DFT results

LaZnCu4 in F-43m | r²SCAN | volume 15.6 A^3/atom
orthorhombic BaPbZr2O6 in Imm2, No. 44 | GGA-PBEsol | volume 14.5 A^3/atom
trigonal Sc4Ga2CN in P-3m1, No. 164 | PET-MAD-S 1.6 (machine-learned potential) | volume 16.4 A^3/atom
orthorhombic SrAl in Cmcm, No. 63 | OFR2 | volume 33.0 A^3/atom
rhombohedral ordered Sc0.5Al0.5N in R3m, No. 160, +2% equibiaxial strain in (0001) | r²SCAN | volume 12.8 A^3/atom
HfZr2VN4 in Pmmm | r²SCAN | volume 11.4 A^3/atom
monoclinic ordered Zr0.5Ti0.5Se2 in P2/m, No. 10, +1.5% equibiaxial strain in (100) | HSE06+D3(BJ) | volume 22.5 A^3/atom [experiment: unstrained Zr0.5Ti0.5Se2 (P2/m): volume 23.13 Å³/atom (diffraction)]
scheelite LaNbO4 | r²SCAN | volume 14.2 A^3/atom [experiment: LaNbO4 (C2/c): volume 13.95 Å³/atom (diffraction)]
rhombohedral CsInBr2 in R-3m, No. 166, +2.25% equibiaxial strain in (0001) | HSE | volume 44.0 A^3/atom
orthorhombic Al3PAsSb in C222_1, No. 20, pressure: 1.5 GPa | PET-OMat-S+D3(BJ) (machine-learned potential) | volume 23.2 A^3/atom
fluorite-type PtAl2 in Fm-3m, -3.6% uniaxial strain along [001] | HSE12s | volume 16.9 A^3/atom [experiment: unstrained PtAl2 (Fm-3m): volume 17.20 Å³/atom (diffraction)]
trigonal TiTa2V3N6 in P3m1, No. 156 | PET-OMat-S (machine-learned potential) | volume 9.6 A^3/atom
Cu2HgSiSe4 in I-42m | PET-OMat-S (machine-learned potential) | volume 23.2 A^3/atom
triclinic Ru3As10P2 in P-1, No. 2 | r2SCAN+D3(BJ)-ATM | volume 18.3 A^3/atom
NbCrN in P4/nmm, +1% uniaxial strain along [001] | OFR2 | volume 11.0 A^3/atom [experiment: unstrained NbCrN (P4/nmm): volume 11.36 Å³/atom (diffraction)]
layered LiMoO2 in R-3m, No. 166, pressure: 2 GPa | vdW-DF3-opt1 | volume 8.8 A^3/atom
rhombohedral Ag6N2O6SeS in R3, No. 146 | MACE-MPA-0 (machine-learned potential) | volume 15.5 A^3/atom
monoclinic ordered Mg0.25Zn0.5Cd0.25Te in Pm, No. 6 | PET-MAD-S 1.6 (machine-learned potential) | volume 31.3 A^3/atom
orthorhombic La2OS2 in Ibam, No. 72 | r²SCAN | volume 22.6 A^3/atom
hexagonal W2AlC in P6_3/mmc, No. 194, -0.75% equibiaxial strain in (10-10) | HSE12s | volume 12.9 A^3/atom
cubic Na3NbSe4 in I-43m, No. 217 | LDA | volume 23.4 A^3/atom
orthorhombic ordered AlP0.5Sb0.5 in Pmc2_1, No. 26, -1% equibiaxial strain in (001) | r²SCAN | volume 24.3 A^3/atom
2H-NbSe2, +4.5% equibiaxial strain in (0001) | r2SCAN+D3(BJ) | volume 23.8 A^3/atom [experiment: unstrained NbSe2 (P63/mmc): volume 21.44 Å³/atom (diffraction)]
trigonal ZrVBr6 in P-31m, No. 162 | r2SCAN+D3(BJ) | volume 30.2 A^3/atom